Simulation summary

formula & space group & case & method & average volume per atom [Å³ per atom] & lab value \\
\hline
strontium yttrium cobalt oxide (SrY₂CoO₅) & Immm & under biaxial strain of +2.4% in the (001) plane & GGA-PBEsol & 13 & - \\
Ge₂FeTaO₆ & P4/mmm & - & GGA-PBEsol & 12 & - \\
magnesium metasilicate ilmenite & - & under biaxial strain of -1% in the (0001) plane & GGA-PBE & 9 & unstrained MgSiO3 (R-3): volume = 8.75 Å³/atom (diffraction) \\
silver copper sulfide & P4/nmm & - & PET-MAD-S 1.6 (machine-learned potential) & 16 & AgCuS (Pmc21): volume = 17.58 Å³/atom (13 K, diffraction) \\
lanthanum niobium oxide (La₃NbO₇) & Cmcm & - & GGA-PBE & 15 & volume = 15.01 Å³/atom (diffraction) \\
thallium gallium diselenide & I222 & +1% [010] uniaxial strain & PET-OMat-S (machine-learned potential) & 28 & unstrained TlGaSe2 (I4/mcm): volume = 26.01 Å³/atom (diffraction) \\
indium gallium phosphide (InGa₅P₆) & Cm & - & r²SCAN & 21 & - \\
AlBN₂ & P3m1 & under biaxial strain of -2.4% in the (0001) plane & DFT-LDA & 8 & - \\
niobium titanium nitride (NbTiN₂) & C2 & - & PET-OMat-S (machine-learned potential) & 10 & - \\
ordered Si₀.₅Sn₀.₅ & Pm3̄m & - & GFN1-xTB (tight binding) & 17 & - \\
scandium niobium hydride (ScNbH₂) & Pmmm & +0.8% [100] uniaxial strain & MACE-MPA-0 (machine-learned potential) & 12 & - \\
ordered Cd₀.₅Zn₀.₅S & P3m1 & under biaxial strain of -2.4% in the (101̄0) plane & revPBE & 23 & - \\
BaSrTi2O6 & Cm & +0.8% biaxial strain in the (010) plane & GGA-PBEsol & 12 & - \\
hafnium titanium nitride (Hf₂TiN₃) & C2/m & -1% [001] uniaxial strain & WC & 11 & - \\
Tl₂N₂O₃S₃ & Pm & - & GGA-PBEsol & 20 & - \\
barium titanium tin oxide (Ba₂TiSnO₆) & P4/mmm & - & GGA-PBE & 14 & - \\